In the lab, unstrained Ca2GeO4 (Pnma) shows a volume of 14.46 Å³/atom (295 K, diffraction). K2NiF4-type Ca<sub>2</sub>GeO<sub>4</sub> (under biaxial strain of +1.5% in the (001) plane) was studied in r2SCAN, where its mean atomic volume equals 11.9 Å³/atom.
N<sub>2</sub>O (space group Pnma) was studied in r2SCAN+D3(BJ), where its mean atomic volume equals 14.4 Å³/atom.